Simulation summary

[HSE] TiNiCu2 in P4/nmm: calculated energy gap = 0.00 eV
[r²SCAN+D4] In2Se2BrI in Cm: calculated energy gap = 1.71 eV
[GW (G0W0@r²SCAN)] Sc2AlGaW2O12 in P-3: calculated energy gap = 3.93 eV
[DD-r²SCANH] Rb2AuCuSe2 in C2/m, -1% uniaxial strain along [100]: calculated energy gap = 3.12 eV
[DSH] cubic boron arsenide, uniaxially strained by -1% along [001]: calculated energy gap = 1.69 eV; vs measured: unstrained BAs (zincblende, F-43m): band gap = 1.83 eV (single crystal, UV-Vis transmission)
[optPBE-vdW] NbOsRh2 in C2/m: calculated energy gap = 0.00 eV
[HSE] Ga2BN2As in Imm2: calculated energy gap = 1.57 eV
[HSEsol] ordered In0.5Al0.5Sb in R3m, uniaxially strained by +0.8% along [11-20]: calculated energy gap = 0.90 eV
[revPBE0] ordered CdS0.2Te0.8 in Imm2: calculated energy gap = 2.02 eV
[HSE12s] CeY3Ag2 in P4/mmm: calculated energy gap = 0.00 eV
[HSE] Hf2ZrIr6Pt3 in C2/m, biaxial ε_∥ = -0.75%, (001) plane: calculated energy gap = 0.00 eV
[HSE] LaPtNiGa in R3m: calculated energy gap = 0.00 eV
[HSE] Au3Ag2In in P-6m2, +1.5% shear deformation between [11-20] and [0001]: calculated energy gap = 0.00 eV
[DFT-LDA] Mg3Hg3Se2S4 in Cm, constrained to the Cd3Hg3Se2S4 lattice: calculated energy gap = 0.56 eV
[RS-DDH+SOC] InBiTa2O8 in P-1, biaxial ε_∥ = -0.8%, (001) plane: calculated energy gap = 4.65 eV
[PBEsol+SOC] AgTaCl6 in R-3, at 1.5 GPa: calculated energy gap = 1.86 eV